DFT results

In experiments on CdGeP2 (I-42d), a = 5.741, c = 10.775 Å. When cadmium germanium phosphide chalcopyrite is calculated with r²SCAN-L, the a-axis length is 5.778 Å and the unit-cell parameter c is 10.828 Å. We ran PBE on CsBa2SnS4Cl in P2_1/c and found that its a-axis length is 10.074 Å, its lattice constant b is 8.984 Å, its unit-cell parameter c is 12.778 Å and its unit-cell angle β is 91.09 deg. In the lab, Hf2Cu (I4/mmm) shows a = 3.17, c = 11.133 Å (diffraction). When MoSi2-type Hf2Cu is calculated with LAK, the a-axis length is 3.206 Å and the unit-cell parameter c is 11.353 Å. In experiments on WC (P-6m2), a = 2.91, c = 2.84 Å (hexagonal). We ran r²SCAN+rVV10 on hexagonal WC in P-6m2 and found that its a-axis length is 2.907 Å and its unit-cell parameter c is 2.833 Å. Experiment gives K3SmGa3B12S12I (P6322) a = 12.921, c = 9.318 Å (293 K, diffraction). We ran SCAN on K3SmGa3B12S12I in P6322 and found that its a-axis length is 12.909 Å and its unit-cell parameter c is 9.285 Å. As measured, Pr2O3 (P-3m1) has a = 3.85, c = 6 Å (A-type (hexagonal La2O3 type)). We ran PBE0 on A-type Pr2O3 in P-3m1 and found that its a-axis length is 3.885 Å and its unit-cell parameter c is 6.085 Å. When YAl3 (P63/mmc) is measured, a = 6.299, c = 4.584 Å (hexagonal, low-temperature). When D019 yttrium trialuminide in P6_3/mmc is calculated with PBE, the a-axis length is 6.286 Å and the unit-cell parameter c is 4.620 Å. Experimentally, FeF2 (P42/mnm) has a = 4.694, c = 3.31 Å (rutile). We ran r2SCAN on rutile ferrous fluoride in P4_2/mnm and found that its a-axis length is 4.653 Å and its unit-cell parameter c is 3.327 Å. When WB4 in P63/mmc is calculated with PBE, the a-axis length is 2.956 Å and the unit-cell parameter c is 11.000 Å. When W (Im-3m) is measured, a = 3.165 Å (bcc, 298 K). When tungsten is calculated with PBE, the a-axis length is 3.184 Å. When NaAsS2 in P2_1/c is calculated with HSE06, the a-axis length is 5.956 Å, the lattice constant b is 11.669 Å, the unit-cell parameter c is 5.593 Å and the unit-cell angle β is 89.40 deg. In experiments on Ba2SiO4 (Pnma), a = 7.507, b = 5.811, c = 10.22 Å (powder XRD, on the paper's own axes). We ran r²SCAN+D4 on β-K2SO4-type barium orthosilicate and found that its a-axis length is 7.505 Å, its lattice constant b is 5.782 Å and its unit-cell parameter c is 10.221 Å.